Simulation summary

| Crystal | Symmetry | Case | Method | Remark | Result | experiment |
|---|---|---|---|---|---|---|
| 1T-HfSe₂ | No. 164 | - | optB88-vdW | - | shear modulus (Hill average) 22.83 GPa; Young's modulus (Hill average) 55.80 GPa; elastic constant C11 117.2 GPa; elastic constant C12 24.06 GPa; elastic constant C13 8.64 GPa | - |
| tetragonal MgTe₃ | No. 113 | - | HSE06@PBE | - | computed band gap 0.9 eV | - |
| tetragonal V₂ZnAl | No. 123 | - | DFT (PBE) | - | computed band gap 0.0 eV | - |
| monoclinic ordered PtNiGe₀.₅Si₁.₅ | No. 6 | - | DFT (PBE) | - | density of states within about 0.2 eV of the Fermi level 0.341 states/eV per atom | - |
| orthorhombic CsPbI₂Br | No. 47 | Pmmm prior to relaxation | DFT-LDA | - | lattice constant a 4.418 Å; lattice constant b 5.720 Å; lattice constant c 8.201 Å; density 5.399 g/cm³; mean distance to the nearest neighbour 3.224 Å; shortest distance from Pb to another atom 2.860 Å | - |
| trigonal ordered Cd₀.₇₅Zn₀.₂₅Se | No. 156 | biaxial ε∥ = -2.25%, (0001) plane | HSE06@PBE | - | computed smallest direct gap 1.436 eV | - |
| Gd2O3 | Ia-3 | - | DFT (PBE) | - | net moment 2.8 μB per atom | - |
| cubic BaTiO₃ | - | - | GW (G0W0 from PBE) | - | computed band gap 3.1 eV | band gap = 3.41 eV (thermal gap from high-temperature equilibrium conductivity (above 600 C), conductivity minimum vs PO2) |
| tetragonal Mn₆ZnSnC₂ | No. 123 | - | DFT (PBE) | - | net moment 0.8 μB per atom | MnSn0.166667Zn0.166667C0.333333 (alloy, Pm-3m): saturation moment per atom = 0.192 μB (1.8 K, isothermal magnetization M(H)) |
| monoclinic ordered Sn₀.₅Ge₀.₅Sb₂Se₄ | No. 8 | - | r2SCAN meta-GGA | - | computed band gap 0.3 eV | - |
| InSbSeTe₂ | - | 2D form | HSE06 hybrid DFT | - | computed band gap 1.1 eV | - |
| cubic HgCl | No. 225 | - | PBEsol+D3(BJ) | - | energy of formation -0.3 eV per atom | HgCl (I4/mmm): formation enthalpy = -0.68721 eV/atom (298 K) |
| rhombohedral SnZrO₃ | No. 160 | biaxial ε∥ = -0.5%, (0001) plane | PBE+D3(BJ)-ATM | - | volume 15 Å³ per atom | - |
| BiSbSe₃ | - | 2D form | PBE0@PBE | doubtful | electron affinity 4.5 eV | - |
| GeSnS3Se | P3m1 | -3% biaxial strain in the (0001) plane | DFT-LDA | - | volume 20 Å³ per atom | - |
| Ru2Cu5Al5 | R3 | - | DFT (PBE) | - | energy of formation -0.2 eV per atom | - |